| compound | space group | system | functional | remark | result | measured |
|---|---|---|---|---|---|---|
| LiRhS2 | R-3m | - | GGA-PBEsol | doubtful | static dielectric constant 29 | - |
| Rh2Mn | C2/m | fixed MnPd2 cell | BEEF-vdW | - | calculated band gap 0.0 eV | - |
| TiTaSi4 | F222 | - | MACE-MPA-0 (machine-learned potential) | - | volume 14 Å³ per atom | - |
| AgCs4I3 | Cmmm | under 2 GPa pressure | GGA-PBEsol | - | volume 47 Å³ per atom | - |
| osmium tetraphosphide | C2221 | - | SevenNet-0 (machine-learned potential) | - | bulk modulus 158 GPa | - |
| Cu2Ni3La | P6/mmm | -2.4% (0001) biaxial strain | r²SCAN | - | lattice constant a 4.928 Å; lattice constant c 3.992 Å; density 8.744 g/cm³; mean distance to the nearest neighbour 2.517 Å; shortest distance from Cu to its first shell of neighbours 2.451 Å; longest distance from Cu to its first shell of neighbours 2.451 Å | - |
| Li2WO4 | Fd-3m | - | r²SCAN | - | density 5.789 g/cm³; mean distance to the nearest neighbour 1.889 Å; lattice constant a 8.437 Å; mean distance from the Li site to its 6 nearest neighbours 2.128 Å | - |
| GaLuK2O4 | P2/m | - | HSE | - | calculated smallest direct gap 4.252 eV | - |
| ZnAgAu2 | P4/mmm | under 12 GPa pressure | AM05 | without LO-TO splitting | highest zone-center phonon 214 cm⁻¹ | - |
| Mg2SnGeAsP3 | P1 | - | r²SCAN | - | formation energy -0.4 eV per atom | - |
| Pt2La2SbAs | C2/m | - | r²SCAN+SOC | doubtful: the cell and its end members may not have kept one structure | energy of mixing from LaPtAs and LaPtSb in the P63/mmc structure 7.853 meV/atom | - |
| TiHfY2N2O4 | C2 | - | HSE | - | hole mass (harmonic mean over directions) 1.096 m_e | - |
| Zr2RuHg | P4/mmm | - | SCAN+rVV10 | - | volume 19 Å³ per atom | - |
| VZn | P21/m | on the lattice of VCu | HSE | - | density of states within about 0.2 eV of the Fermi level 0.531 states/eV per atom | - |
| PtLa | Cmcm | - | optB88-vdW | doubtful: it includes the strain energy of another functional's geometry | formation energy -1.3 eV per atom | formation enthalpy = -199 kJ/mol (298 K, high temperature calorimetry) |
| magnesium boronitride | P4/mmm | +1% (001) biaxial strain | TPSSh | - | calculated smallest direct gap 1.032 eV | - |
| AlMo4GeC2 | P-6m2 | - | HSE | - | calculated band gap 0.0 eV | - |
| Zn3Cd4S5Te2 | R3m | under 3 GPa pressure | r²SCAN | - | volume 24 Å³ per atom | - |
| ScAgCd2 | Fm-3m | +1.6% biaxial strain in the (111) plane | HSEsol | - | volume 20 Å³ per atom | - |
| LaTlF4 | P4/mmm | - | HSE | doubtful: it includes the strain energy of another functional's geometry | formation energy -3.5 eV per atom | - |
| Zn6InZr2 | P6/mmm | - | rev-vdW-DF2 | - | calculated band gap 0.0 eV | - |
| beta-cristobalite silicon(IV) oxide | I-42d | +1.5% (110) biaxial strain | MACE-MPA-0 (machine-learned potential) | - | energy relative to the unstrained cell 1.880 meV/atom; mean in-plane stress, positive in tension 1.286 GPa | - |
| InTlBa2Br5Cl | P1 | - | GGA-PBEsol | - | transverse speed of sound in a polycrystal 0.888 km/s; elastic Debye temperature 87.48 K | - |
| GaB2P3 | P3m1 | - | MACE-MPA-0 (machine-learned potential) | - | volume 14 Å³ per atom | - |
| BaCaF2 | R-3m | +1.6% uniaxial strain along [11-20], other dimensions held | r²SCAN | - | energy relative to the unstrained cell 1.365 meV/atom; uniaxial stress, positive in tension 1.017 GPa | - |
| PtMoO4 | I41md | - | PBEsol+DMFT | - | largest lasting moment of a d shell in the paramagnet 1.292 μB; largest instantaneous moment of a d shell 1.971 μB | - |
| ordered Sn0.375Si0.125Ge0.5 | Pmm2 | under 3 GPa pressure | r²SCAN | - | lattice constant a 4.141 Å; lattice constant b 4.176 Å; lattice constant c 11.86 Å; density 5.462 g/cm³; mean distance to the nearest neighbour 2.517 Å; shortest distance from Si to its first shell of neighbours 2.441 Å | - |
| PtZrBa | P4/nmm | - | r²SCAN | - | resistivity times mean free path, ρλ (along c) 24.89 10⁻¹⁶ Ω m² | - |
| LiInCu4 | F-43m | - | BEEF-vdW | - | volume 15 Å³ per atom | - |
| Ga2PdF6 | Fm-3m | - | SevenNet-l3i5 (machine-learned potential) | - | lowest optical phonon at the zone centre (negative if imaginary) -156.7 cm⁻¹ | - |
| ordered Ga0.25Al0.75N | P3m1 | +2.4% uniaxial deformation along [0001], cell otherwise fixed | GLLB-SC | - | calculated band gap 4.9 eV | Ga0.25Al0.75N (alloy, P63mc): band gap = 5.2 eV (film, doped, 295 K, photoluminescence) |
| Cd2BaRb2O4 | C2/m | - | r²SCAN | - | static dielectric constant 11 | - |